Computed values

PET-OMAD-S (machine-learned potential) predicts that rhombohedral CoPdO$_3$ in R3c, no. 161 has a bulk modulus of 232 GPa. GGA-PBEsol gives body-centered cubic Ta (shear strain of +1.12% between the [001] and [110] directions) an electronic density of states near the Fermi level (within about 0.2 eV) of 1.335 states/eV per atom, an average band velocity magnitude at E$_F$ of 6.046 10⁵ m/s, a strain energy of 0.603 meV atom⁻¹ and a shearing stress (τ) of 0.891 GPa. HSE06 hybrid DFT predicts that tetragonal ScPt$_5$Sb in P4/mmm, no. 123 has a volume of 17.2 A^3/atom. PBEsol+DMFT gives hexagonal Mo$_2$Ir$_3$Co$_3$ in P$\bar{6}$m2, no. 187 a largest screened d-shell local moment in the paramagnetic phase of 0.405 μB, a largest instantaneous d-shell moment m$_{inst}$ of 1.774 μB and a quasiparticle mass enhancement of 1.535. HSE06 hybrid DFT predicts that ScAuAl in P-62m (on the lattice of ScAuIn) has an electronic density of states near the Fermi level (within about 0.2 eV) of 0.202 states/eV per atom. HSE06 hybrid DFT gives HgZn6S7 in R3m a density of 4.673 g/cm3, a mean NN distance of 2.358 Å, a lattice constant a of 3.876 Å, a length of lattice vector c of 66.95 Å and an average distance from the S site to its 4 nearest neighbors of 2.382 Å. GGA-PBEsol predicts that Y4N2STe2 in C2/m has a hole effective mass (harmonic mean over directions) of 0.318 m_e. Stillinger-Weber (force field) predicts that trigonal Cd$_6$S$_4$SeTe in P3m1, no. 156 has a bulk modulus of 57 GPa. r2SCAN meta-GGA predicts that Pd6SbTe2 in I4mm (+1% biaxial strain in the (001) plane) has an electronic density of states near the Fermi level (within about 0.2 eV) of 0.464 states/eV per atom, a strain energy of 0.909 meV atom⁻¹ and an average in-plane stress (tensile positive) of 0.841 GPa. HSE06 hybrid DFT predicts that orthorhombic ordered CdS$_{0.6}$Te$_{0.4}$ in Imm2, no. 44 ((010) in-plane biaxial strain of +1.5%, no out-of-plane cell relaxation) has a calculated electronic band gap of 1.09 eV. In experiments on CdS0.6Te0.4 (alloy), the optical gap is 1.54 eV (film, direct allowed transition, Tauc plot). BEEF-vdW predicts that trigonal BaLuP$_2$O$_8$ in P$\bar{3}$m1, no. 164 has an electronic density of states near the Fermi level (within about 0.4 eV) of 0.818 states/eV per atom. HSE06 hybrid DFT predicts that trigonal ordered In$_{0.5}$Al$_{0.5}$P in P3m1, no. 156 has a calculated E$_g$ (direct) of 2.466 eV and a hole effective mass (harmonic mean over directions) of 0.327 m_e. When In0.5Al0.5P (alloy, F-43m) is measured, the smallest direct gap is 2.69 eV (film, 5 K). EAM (force field) gives Mo4Al in I4/m a lowest zone-centre optic mode frequency (negative when imaginary) of 146.6 cm-1. GGA-PBEsol predicts that trigonal NaYZn$_2$Ga$_2$ in P$\bar{3}$m1, no. 164 has an electronic density of states near the Fermi level (within about 0.2 eV) of 0.278 states/eV per atom. r2SCAN meta-GGA predicts that trigonal C$_6$GeSi$_5$ in P3m1, no. 156 has an E$_{form}$ of 0.46 eV per atom. r2SCANh predicts that orthorhombic IrAsTe in Pca2$_1$, no. 29 (ε_[010] = -0.75%, uniaxial) has an energy at which optical absorption first reaches 10 per micrometre of 2.449 eV, a reflectance R at λ = 589 nm of 41.61 %, a real part of the complex refractive index at 589 nm of 4.634, an absorption index k at 589 nm of 0.062, a real part of the complex refractive index at 193 nm of 1.999 and an absorption index k at 193 nm of 2.796.